{"formula": "BaAl2O4", "sg": "Ama2", "experiment": "BaAl2O4 (P63): optical gap = 6.5 eV (roughly, at 10 K, by ultraviolet excitation spectroscopy, on a powder)", "xc": "HSE06", "computed E_g [eV]": 5.7}
{"formula": "Li₃Co₂(PO₄)(P₂O₇)", "sg": "C2", "xc": "r2SCAN+U", "computed minimum vertical gap between the valence and conduction bands [eV]": 3.76}
{"formula": "calcium superoxide", "sg": "C2", "xc": "r²SCAN", "cell volume per atom [Å³ per atom]": 15}
{"formula": "ZrNiRu₂B₂", "sg": "Cmmm", "xc": "r²SCAN", "enthalpy of formation [eV/atom]": -0.6}